Calculations on substitutional potassium on the bismuth site (K(Bi)) in paraguanajuatite (Bi2Se3) (1 of 14 replaced) with HSE06+D3(BJ) yield a computed widest band gap in the vicinity of the Fermi level of 0.974 eV and a computed occupied-unoccupied gap of 0.034 eV. Experimentally, undoped Bi2Se3 (R-3m) has a band gap of 0.29 eV.

With DFT-r2SCAN, we obtain for the (110) surface of Ti-Co-Cu compound Ti5Co4Cu [P4/mmm] (4.1 Å thick) (remark: doubtful) a γ_surf of 2.07 J/m^2.

With vdW-DF-C09, we obtain for the (110) surface of Sc-Zr-Zn compound Sc4ZrZn [P4/mmm] (9.1 Å thick) (remark: doubtful: it includes the strain energy of another functional's geometry) a γ_surf of 1.56 J/m^2.

With DFT-r2SCAN, we obtain for the (11-20) surface of yttrium carbide Y3C2 [R-3m] (5.4 Å thick) a WF of 2.85 eV.

Calculations on a neutral rubidium vacancy defect (Vac(Rb)) in Rb-Cd-Pb compound Rb2CdPb [Cmcm] (32-atom host supercell) with DFT-HSE06 yield a computed widest band gap in the vicinity of the Fermi level of 0.207 eV and a largest on-site spin moment of 0.063 Bohr magnetons.

Calculations on the barium calcium tin antimonide BaCaSnSb2 [C2] with DFT (LDA) yield a computed bandgap energy of 0.00 eV.

Calculations on a (100) film of CsBi2F7 (about 7 Å thick (on the ordered crystal's own axes), with Br for the outermost F) with DFT-HSE06 yield a computed bandgap energy of 4.46 eV.

With DFT-r2SCAN, we obtain for substitutional gallium on the indium site (Ga(In)) (site 1 of 2) in ordered In0.75Al0.25As [Amm2] (1 of 12 replaced) a unit cell dimension a of 4.224 Å, a b lattice parameter of 8.446 Å, a c-axis length of 11.93 Å, a mean distance between the dopant and its 4 nearest neighbours of 2.486 Å and a change in cell volume per atom of -1.360 %.

Calculations on a neutral indium vacancy defect (Vac(In)) (next to 4 As) in In2Al4As3Sb3 [P3m1] (48-atom host supercell) with DFT-PBEsol yield a mean outward relaxation of the nearest neighbours around the defect of -0.269 Å and a maximum host-atom displacement of 0.327 Å.

With SG4, we obtain for the (100) surface of Zr-Mo compound ZrMo4 [I4/m] (14.3 Å thick) a DOS within ~0.2 eV of EF of 0.811 states/eV per atom.

Calculations on Nb substituting for Mo in MoPt2Cu [P4/mmm] (1 in 8) with OFR2 yield a DOS within ~0.4 eV of EF of 0.606 states/eV per atom.

Calculations on the neutral lithium interstitial (Li(i)) in niobium vanadium iodide NbVI6 [P-31m] (24-atom host supercell) with r²SCAN+D3(BJ) yield a maximum host-atom displacement of 0.059 Å.

With DFT-PBEsol, we obtain for the (10-11) surface of Rh2ZnSn4 [R-3m] (7.4 Å film) a γ_surf of 0.89 J/m^2.

Calculations on the strontium ruthenium zinc oxide Sr2RuZnO6 [C2/m] with DFT-HSE06 yield a largest on-site spin moment of 1.386 Bohr magnetons.

Calculations on the (11-20) surface of magnesium beryllium zinc telluride MgBeZnTe3 [P3m1] (10.6 Å thick) with DFT (LDA) (remark: doubtful: it includes the strain energy of another functional's geometry) yield a γ_surf of 0.39 J/m^2.

With DFT-r2SCAN, we obtain for a neutral Sn interstitial in Zr3Nb2Sn3 [P63/mcm] (32-atom cell) a maximum host-atom displacement of 0.233 Å.

Calculations on Sc8AlInBi2N4 [Imm2] with BEEF-vdW yield a DOS within ~0.4 eV of EF of 0.496 states/eV per atom.

Calculations on the copper lead fluoride CuPbF6 [R-3] with MS-PBEl yield a computed bandgap energy of 0.00 eV.

Calculations on a neutral germanium vacancy defect (Vac(Ge)) (next to 6 Co and 3 Mn) in manganese cobalt germanide MnCoGe [P31m] (27-atom host supercell) with DFT-r2SCAN (remark: doubtful: it relaxed to a cell whose proportions differ from the given one's by over 8%) yield a DOS within ~0.4 eV of EF of 0.324 states/eV per atom, a spin polarization near the Fermi level of -16.54 %, a total spin magnetic moment of the cell of 41.92 Bohr magnetons and a largest on-site spin moment of 3.707 Bohr magnetons.

With DFT-r2SCAN, we obtain for Rh substituting for Sr in tetragonal SrTiO3 [I4/mcm] (1 in 8) a computed widest band gap in the vicinity of the Fermi level of 1.186 eV and a computed occupied-unoccupied gap of 1.186 eV. In the lab, undoped SrTiO3 (perovskite, I4/mcm) shows a band gap of 3.22 eV (single crystal, 8 K, photoluminescence).

With DFT-HSE06, we obtain for the (100) surface of Li-Ca-Bi compound LiCaBi [Pnma] (15.4 Å thick) a computed direct band gap of 0.869 eV.

With PET-MAD-S 1.6 (machine-learned potential), we obtain for substitutional magnesium on the zinc site (Mg(Zn)) in Sr-Pt-Zn compound SrPtZn [P63/mmc] (1 of 8 replaced) a substitutional energy of 0.33 eV.

Calculations on Hf substituting for U in UCu2Ge2 [I4/mmm] (1 in 5) with DFT-PBEsol yield a DOS within ~0.4 eV of EF of 1.164 states/eV per atom, a spin polarization near the Fermi level of 65.55 %, a total spin magnetic moment of the cell of 10.58 Bohr magnetons and a largest on-site spin moment of 2.141 Bohr magnetons.

Calculations on the barium thorium copper selenide Ba2ThCu2Se5 [C2/m] with MS-B86bl yield a hole conductivity effective mass (directional harmonic mean) of 0.574 mₑ.